First-principles data

- Pt2Pd8MgInGe2 (I4/mmm), +3.6% biaxial strain in the (001) plane: r2SCAN volume per atom 16 Å³/atom
- ZrMoSnS6 (P3m1): r2SCAN+rVV10 volume per atom 21 Å³/atom
- MoP (I4₁md, No. 109): PBEsol volume per atom 14 Å³/atom [experiment: MoP (P-6m2): volume = 14.35 Å³/atom (diffraction)]
- Hf₃Sb₄ (I4/mmm, No. 139): PET-OMAD-S (machine-learned potential) volume per atom 22 Å³/atom
- Sr2LiAgIn4Sn2 (Amm2): r2SCAN+SOC volume per atom 27 Å³/atom
- Hg₂PdMg₄ (R3̄m, No. 166): BEEF-vdW volume per atom 22 Å³/atom
- In₂F₃ (C2/m, No. 12), biaxial ε∥ = +1.5%, (001) plane: r2SCAN volume per atom 18 Å³/atom
- AlPdSr (P6̄2m, No. 189): MS0 volume per atom 22 Å³/atom
- C₄H₃N₃ (Pc, No. 7), +3% [001] uniaxial strain: r2SCAN+D3(BJ)-ATM volume per atom 11 Å³/atom [experiment: unstrained C4H3N3 (Pc): volume = 10.74 Å³/atom (158 K, diffraction)]
- CoFe₆Si (P4/mmm, No. 123): PBEsol volume per atom 11 Å³/atom
- Ga₂Ca₆O (Fm3̄m, No. 225): HSE06 volume per atom 26 Å³/atom
- TaN (P6₃/mmc, No. 194): r2SCAN-L volume per atom 11 Å³/atom [experiment: TaN (P6/mmm): volume = 11.28 Å³/atom (diffraction)]
- Al₄Ag₂PtCo (P4mm, No. 99): r2SCAN volume per atom 15 Å³/atom
- Mg₅Sr (P6/mmm, No. 191): r2SCAN volume per atom 28 Å³/atom
- SbSO (I4/mmm), at 6 GPa: SevenNet-0 (machine-learned potential) volume per atom 16 Å³/atom
- CsRbMgFeH6 (P3m1): PBEsol volume per atom 15 Å³/atom
- SrTe₃ (P4̄2₁m, No. 113), at 2 GPa: r2SCAN volume per atom 32 Å³/atom
- IrCaNaH₆ (I4̄m2, No. 119): optB88-vdW volume per atom 10 Å³/atom
- TiInCu₂NaSe₄ (P4̄2m, No. 111): PBEsol volume per atom 26 Å³/atom
- SnCdS (P2₁/m, No. 11): PBEsol volume per atom 25 Å³/atom
- Si₅S₆ (C2/m, No. 12), +1.6% [100] uniaxial strain: PBEsol volume per atom 17 Å³/atom
- HfZr₃Se₂Te₆ (P2/m, No. 10), biaxial ε∥ = -1.2%, (010) plane: r2SCAN+rVV10 volume per atom 29 Å³/atom
- Rh₂Ta (Cmmm, No. 65): SevenNet-0 (machine-learned potential) volume per atom 15 Å³/atom
- ZnBa₃O₄ (R3̄c, No. 167): r2SCAN volume per atom 19 Å³/atom